crystal	symmetry	case	method	remark	volume [Å³ per atom]	measured
orthorhombic OsPAs	Pmn2_1	at 6 GPa	GGA-PBEsol	-	15	-
Pb2GeSn	R3m	-	GGA-PBE	-	37	-
B1 TaC	-	-	r²SCAN+D3(BJ)-ATM	-	11	volume = 11.04 Å³/atom (diffraction)
orthorhombic Sn3Si5Ge8	Pmm2	-	PET-MAD-S 1.6 (machine-learned potential)	-	24	-
Ba2OTe	R-3m	+1.5% biaxial strain in the (11-20) plane	GGA-PBE	-	31	unstrained Ba2OTe (P4/nmm): volume = 31.49 Å³/atom (200 K, diffraction)
cubic HfSn3C4	P-43m	-	GGA-PBE	-	16	-
rhombohedral Ga5PSb4	R3m	-	PET-OMAD-S (machine-learned potential)	-	27	-
SnBi4Te7	P-3m1	+2.4% biaxial strain in the (0001) plane	rev-vdW-DF2	-	35	-
La2TiRuO6	P4/mmm	-	PET-OMat-S (machine-learned potential)	-	12	-
trigonal CrMoN2	P-3m1	-	DFT-LDA	doubtful	9	-
monoclinic Sn3GePb3	Cm	-	DFT-LDA	-	33	-
tetragonal ZrTiNbN3	I4mm	+1% biaxial strain in the (001) plane	GGA-PBE	-	11	-
trigonal BaZnSe2	P3m1	at 2 GPa	PET-MAD-S 1.6 (machine-learned potential)	-	32	-
trigonal Ga3Al3As5P	P3m1	-	GGA-PBEsol	-	23	-
KInS2	R-3m	+0.75% biaxial strain in the (0001) plane	MACE-MPA-0 (machine-learned potential)	-	25	unstrained KInS2 (C2/c): volume = 27.91 Å³/atom (diffraction)
cubic MoIrSi	F-43m	-	DFT-LDA	-	16	-